Computed values

| Formula | Space group | observed | Functional | Remark | Mean atomic volume [Å³/atom] |
|---|---|---|---|---|---|
| Li3AlGa2O6 | C2/m | - | GGA-PBE | - | 8.9 |
| cubic CsCdCl3 | Pm-3m | volume 28.12 Å³/atom (diffraction) | TPSS | - | 30.0 |
| AgBaAs | #194 | volume 27.32 Å³/atom (diffraction) | MACE-MPA-0 (machine-learned potential) | - | 28.3 |
| B3 aluminum arsenide | - | volume 22.67 Å³/atom (diffraction) | GGA-PBEsol | - | 22.9 |
| cesium hexaiodostannate(IV) double perovskite | - | volume 43.67 Å³/atom (293 K, diffraction) | GGA-PBEsol | - | 42.8 |
| Ni2Ru2SiGe | #156 | - | PET-OMat-S (machine-learned potential) | - | 12.5 |
| MoSTe | #160 | - | LDA | - | 19.8 |
| Sn2CaBaO6 | #225 | - | r²SCAN | - | 13.6 |
| Nb3Co3Ge2Si | P-62m | - | GGA-PBEsol | - | 13.6 |
| GaCo3Ti2 | #194 | - | SevenNet-0 (machine-learned potential) | - | 12.9 |
| GaScO3 | #148 | - | GGA-PBEsol | - | 11.4 |
| Mo2SeS3 | Cm | - | GFN1-xTB (tight binding) | doubtful: it relaxed to a cell whose proportions differ from the given one's by over 8% | 18.3 |
| MoNb3Ta2 | #164 | - | GGA-PBEsol | - | 17.1 |
| PtZrSi | #62 | volume 16.17 Å³/atom (295 K, diffraction) | GGA-PBE | - | 16.5 |
| AlSc3N4 | #221 | - | PET-MAD-S 1.6 (machine-learned potential) | - | 10.7 |
| β-molybdenum digermanide | - | MoGe2 (Pnma): volume 15.65 Å³/atom (diffraction) | PET-OMAD-S (machine-learned potential) | - | 14.8 |
| Y4As2Se3 | #187 | - | GGA-PBEsol | - | 26.6 |
| rubidium tetrafluoroborate | #63 | RbBF4 (Pnma): volume 15.61 Å³/atom (diffraction) | GGA-PBEsol | - | 18.2 |
| palladinite (palladium monoxide) | - | volume 12.23 Å³/atom (diffraction) | LDA | - | 12.0 |
| α-MoO3 | Pnma | volume 12.68 Å³/atom (diffraction) | rev-vdW-DF2 | - | 12.8 |
| Ag3Au | #166 | - | GGA-PBEsol | - | 16.7 |
| VTaO5 | #11 | VTaO5 (Pnma): volume 16.19 Å³/atom (diffraction) | GGA-PBEsol | - | 12.8 |
| GaInSe2 | #160 | - | PBE+D3(BJ) | - | 26.8 |
| chromium tantalate | #109 | - | r2SCAN+rVV10 | - | 10.8 |
| InPd2Sr2 | #15 | volume 25.54 Å³/atom (diffraction) | GGA-PBEsol | - | 24.9 |
| RuZrSi | #189 | volume 15.78 Å³/atom (diffraction) | r²SCAN | - | 15.9 |
| TiSi | Cmmm | - | GGA-PBEsol | - | 14.1 |
| SnIn3 | #225 | - | PBE+D3 | - | 27.3 |
| Al4PAs2Sb | #8 | - | GGA-PBEsol | - | 23.7 |
| Al6WTi | #123 | - | GGA-PBEsol | - | 15.1 |
| BaS3 | P-421m | BaS3 (P21212): volume 24.16 Å³/atom (diffraction) | GGA-PBEsol | - | 23.6 |
| Ga2TeSe | #166 | - | PET-OMat-S (machine-learned potential) | - | 23.8 |